Calculated properties

Crystal	Symmetry	Theory	Result	experimental value
3R-tungsten disulfide	R3m, rhombohedral	PBE+D3(BJ)	average volume per atom 17.4 Å3/atom	volume = 17.74 Å³/atom (diffraction)
HfTiGe2O8	Immm	PBEsol	static εr 33.1	-